LaMnSi2 (Cmcm), +2.4% biaxial strain in the (100) plane
functional: SevenNet-l3i5 (machine-learned potential)
energy relative to the unstrained cell: 9.661 meV/atom
mean in-plane stress, positive in tension: 3.305 GPa

SiGe (Pmm2)
functional: GGA-PBEsol
remark: doubtful: it includes the strain energy of another functional's geometry
formation energy: 0.02 eV per atom

Ta2NbMoC4 (C2/m)
functional: GGA-PBEsol
formation energy: -0.49 eV per atom

ScGaAl2N4 (P3m1)
functional: MACE-MPA-0 (machine-learned potential)
volume: 11.8 Å³ per atom

SrYZnTaO6 (F-43m)
functional: HSE06@PBE
calculated smallest direct gap: 4.993 eV

MoSiC2 (P6_3mc)
functional: DFT-LDA
density of states within about 0.2 eV of the Fermi level: 0.349 states/eV per atom

C (Fd-3m), +1% biaxial strain in the (001) plane, other dimensions held
functional: Tersoff (force field)
energy relative to the unstrained cell: 4.196 meV/atom
mean in-plane stress, positive in tension: 11.61 GPa

cubic gallium nitride
functional: HSE06@PBE
calculated band gap: 3.03 eV
experimental value: band gap 3.3 eV (cubic)

V2N (P-31m), on the lattice of Ta2N
functional: GGA-PBEsol
density of states within about 0.2 eV of the Fermi level: 0.912 states/eV per atom

rutile germanium dioxide, +2% uniaxial strain along [001]
functional: GGA-PBE
remark: without LO-TO splitting
highest zone-center phonon: 778 cm⁻¹
experimental value: unstrained GeO2 (rutile, P42/mnm): highest zone-centre phonon 870 cm⁻¹ (single crystal, nonpolarized backscattering Raman)

half-Heusler titanium nickel tin
functional: DFT-LDA
volume: 16.3 Å³ per atom
experimental value: volume 17.44 Å³/atom (diffraction)

ordered Ge0.25Si0.75 (Cmcm), +1.5% uniaxial strain along [001]
functional: MACE-MPA-0 (machine-learned potential)
energy relative to the unstrained cell: 1.792 meV/atom
uniaxial stress, positive in tension: 1.807 GPa